DFT results

At the GGA-PBEsol level, AuCuNi4Sn2 in No. 166 (+4.5% (0001) biaxial strain) shows a density of states within about 0.2 eV of the Fermi energy of 0.559 states/eV per atom, an energy relative to the unstrained structure of 48.23 meV/atom and a mean in-plane stress (negative in compression) of 11.96 GPa.

At the r²SCAN level, a 2D slab of SeTeZr shows a density of states within about 0.2 eV of the Fermi energy of 0.201 states/eV per atom.

At the GGA-PBE level, AlBHf6Sb in No. 174 shows a density of states within about 0.2 eV of the Fermi energy of 0.457 states/eV per atom.

At the PW91 level, CoCuIn2 in No. 187 shows a density of states within about 0.2 eV of the Fermi energy of 0.709 states/eV per atom.

According to GGA-PBEsol, CoAl in R-3m has a density of states within about 0.2 eV of the Fermi energy of 0.899 states/eV per atom, a mean magnitude of the group velocity on the Fermi surface of 3.480 10⁵ m/s, a spin polarization around the Fermi energy of -24.64 % and a max. atomic spin moment ms of 0.619 μB.

At the SCAN level, ordered InTe0.5S0.5 in No. 166 shows a density of states within about 0.2 eV of the Fermi energy of 0.498 states/eV per atom and a mean magnitude of the group velocity on the Fermi surface of 7.129 10⁵ m/s.

According to GGA-PBE, Al2CuIrNi2 in No. 115 has a density of states within about 0.2 eV of the Fermi energy of 0.741 states/eV per atom.

At the PW91 level, Ir in P63/mmc shows a density of states within about 0.2 eV of the Fermi energy of 1.081 states/eV per atom and a mean magnitude of the group velocity on the Fermi surface of 5.400 10⁵ m/s.

At the GGA-PBE level, AlLa2NiO6 in No. 148 shows a density of states within about 0.2 eV of the Fermi energy of 0.294 states/eV per atom, a spin polarization around the Fermi energy of 99.99 % and a max. atomic spin moment ms of 0.796 μB.

At the GGA-PBEsol level, ordered PtCoGe0.5Si1.5 in No. 6 (-1.2% (001) biaxial strain) shows a density of states within about 0.2 eV of the Fermi energy of 0.213 states/eV per atom, an energy relative to the unstrained structure of 4.224 meV/atom and a mean in-plane stress (negative in compression) of -4.221 GPa.

According to r²SCAN, NbSe4W in No. 187 (lattice fixed to that of NbWS4) has a density of states within about 0.2 eV of the Fermi energy of 0.418 states/eV per atom.

At the DFT-LDA level, AuMn2Pd in No. 225 (remark: not the ground state) shows a density of states within about 0.2 eV of the Fermi energy of 0.697 states/eV per atom, a mean magnitude of the group velocity on the Fermi surface of 5.261 10⁵ m/s, a spin polarization around the Fermi energy of -54.05 %, a max. atomic spin moment ms of 3.604 μB, a stiffness matrix element C11 of 161.7 GPa and a stiffness matrix element C12 of 162.8 GPa.

According to GGA-PBE, AuInSn3 in No. 9 (uniaxial strain ∥ [001]: -1.5%, transverse dimensions constant) has a density of states within about 0.2 eV of the Fermi energy of 0.403 states/eV per atom, an energy relative to the unstrained structure of 1.545 meV/atom and a longitudinal stress in uniaxial tension (+) or compression (−) of -1.192 GPa.

According to GGA-PBE, L10 FePd in No. 123 has a density of states within about 0.2 eV of the Fermi energy of 0.690 states/eV per atom, a mean magnitude of the group velocity on the Fermi surface of 4.634 10⁵ m/s, a spin polarization around the Fermi energy of -61.87 % and a max. atomic spin moment ms of 2.963 μB. In the lab, it shows an ordered moment of 3.01 μB (for Fe, extrapolated from room temperature to 0 K, by neutron diffraction).

According to rSCAN, BaGe2Zr in No. 31 (uniaxial [010] strain of -2%) has a density of states within about 0.2 eV of the Fermi energy of 0.542 states/eV per atom.

According to LAK, C2TaTi in No. 166 has a density of states within about 0.2 eV of the Fermi energy of 0.268 states/eV per atom and a mean magnitude of the group velocity on the Fermi surface of 7.562 10⁵ m/s.